Calculated properties

Cs2 N2 Te1 (space group No. 166) / WC / enthalpy of formation -0.63 eV/atom
MgCdZn3Te5 (space group R3m) / r2SCAN meta-GGA / lowest q = 0 optical phonon frequency ν_opt (minus sign if imaginary) 23.94 cm-1
Cd1 Cu1 Ga1 S3 (space group No. 8), +1.5% (001) biaxial strain / HSE06 hybrid DFT / calculated min. direct gap 1.382 eV / strain energy Es 2.756 meV per atom / half-trace of the in-plane stress tensor (compression negative) 1.388 GPa
As3 B1 In4 Sb2 (space group No. 8) / r2SCAN meta-GGA / enthalpy of formation -0.14 eV/atom
Mn1 Rh1 Sn1 Ti1 (space group No. 216) / HSEsol (remark: without LO-TO splitting) / highest Γ-point phonon frequency 270 cm-1
In2 S2 Te2 Y1 (space group No. 8) / r2SCAN meta-GGA (remark: without LO-TO splitting) / highest Γ-point phonon frequency 240 cm-1
Ba2 O3 Sr1 (space group No. 63), under 1.5 GPa pressure / DFT-LDA / cell volume per atom 18.0 Å3/atom
BaTiF6 (space group R-3m), +2.4% uniaxial strain along [11-20] / DFT (PBEsol) / lowest q = 0 optical phonon frequency ν_opt (minus sign if imaginary) 18.72 cm-1 / relative permittivity εr (electronic contribution, averaged over directions) 2.672 / n_avg (long-wavelength limit, mean over directions) 1.635
Mg1 S5 Se3 Zn7 (space group No. 156) / r2SCAN+rVV10 / hole eff. mass (directional harmonic avg.) 0.445 m₀
C1 Si5 (space group No. 187), -2% strain applied along the [11̄00] axis / DFT (PBEsol) / calculated band gap 0.00 eV
Bi4 S1 Se5 (space group No. 12) / PET-MAD-S 1.6 (machine-learned potential) / enthalpy of formation -0.36 eV/atom
Li1 Nb1 O3 (space group No. 99) / r2SCAN meta-GGA / cell volume per atom 12.6 Å3/atom; vs experimental value: Li1 Nb1 O3 (R3c): volume = 10.55 Å³/atom (diffraction)
As3 Ga4 In1 P2 (space group No. 160), -1.2% (0001) biaxial strain / MACE-MPA-0 (machine-learned potential) / lowest q = 0 optical phonon frequency ν_opt (minus sign if imaginary) 39.40 cm-1
InSeF (space group C2/m) / r2SCAN+D3(BJ) / lowest q = 0 optical phonon frequency ν_opt (minus sign if imaginary) 66.77 cm-1
Al2 N3 Sc1 (space group No. 71) / PBEsol on HSE06 bands + SOC / electron mobility averaged over all directions at 300 K 310.4 cm²/(V s) / μp at 300 K (isotropic average) 232.9 cm²/(V s)
Sn1 Te4 Ti1 (space group No. 82) / DFT (PBEsol) / enthalpy of formation -0.18 eV/atom
hexagonal La₂O₃, +0.8% (101̄0) biaxial strain / HSE06 hybrid DFT / calculated band gap 5.24 eV; vs experimental value: unstrained La2O3 (P-3m1): band gap = 6.0 eV
NaCl-type AlSb / OFR2 / electronic DOS in a window of about ±0.4 eV centered on the Fermi energy 0.491 states/eV per atom
Ca1 Pb3 S5 Sn1 (space group No. 44) / HSE06 hybrid DFT / average distance between Sn and its 6 nearest neighbours 2.944 angstrom
Au1 Ir1 S2 (space group No. 166), cell parameters taken from AgIrS₂ / DFT-LDA / calculated band gap 0.87 eV
Sn2ZnN (space group P63/mmc), on the lattice of Ti2ZnN / r2SCAN meta-GGA / electronic DOS in a window of about ±0.2 eV centered on the Fermi energy 0.298 states/eV per atom
Sr2HfZr2O8 (space group C2/m) / rVV10 (remark: doubtful: it includes the strain energy of another functional's geometry) / E_mix (ref. Sr₂Hf₃O₈ and Sr₂Zr₃O₈, both C2/m) -2.671 meV per atom
Al5 As4 Bi3 In2 (space group No. 160), +1.6% strain applied along the [11̄00] axis / DFT (PBEsol) (remark: without LO-TO splitting) / highest Γ-point phonon frequency 347 cm-1
Ag2 Al1 Sb1 Te4 (space group No. 82) / r2SCAN meta-GGA / length of lattice vector a 6.502 angstrom / unit cell dimension c 12.87 angstrom / ρ_calc 5.342 g/cm³ / average nearest-neighbor distance ⟨dNN⟩ 2.724 angstrom
Al3 Ga2 Ta1 (space group No. 115), cell parameters taken from HfGa₂Al₃ / r2SCAN meta-GGA / lowest q = 0 optical phonon frequency ν_opt (minus sign if imaginary) 98.30 cm-1
Ge1 Si3 (space group No. 63) / PET-OMAD-S (machine-learned potential) / isotropic shear modulus μ (Hill approximation) 47.90 GPa / aggregate Young's modulus Y (VRH) 120.3 GPa / Poisson's ratio (Voigt–Reuss–Hill average) 0.256 / Vickers hardness HV from an empirical formula 7.233 GPa / longitudinal sound speed in the polycrystalline material 6.797 km s⁻¹ / polycrystalline shear wave velocity 3.892 km s⁻¹
Ag1 Ba2 Mg1 (space group No. 38) / r2SCAN meta-GGA / electronic DOS in a window of about ±0.2 eV centered on the Fermi energy 0.787 states/eV per atom / average Fermi velocity 3.450 10⁵ m/s / isotropic shear modulus μ (Hill approximation) 6.91 GPa / aggregate Young's modulus Y (VRH) 18.25 GPa / Poisson's ratio (Voigt–Reuss–Hill average) 0.320 / longitudinal sound speed in the polycrystalline material 2.509 km s⁻¹
Pt2 S5 Se1 Ti1 (space group No. 156) / rVV10 / cell volume per atom 20.0 Å3/atom
Cd1 Hg3 S5 Zn1 (space group No. 160) / evGW@r2SCAN / calculated band gap 0.85 eV
K1 Sr4 (space group No. 166) / HSE06 hybrid DFT / lowest q = 0 optical phonon frequency ν_opt (minus sign if imaginary) 58.25 cm-1
Cd3ZnS2Te2 (space group Pmm2) / r2SCAN meta-GGA / me* 0.12 m₀
CuAgTe4O10 (space group P-1) / HSE06+D3(BJ) / cell volume per atom 14.2 Å3/atom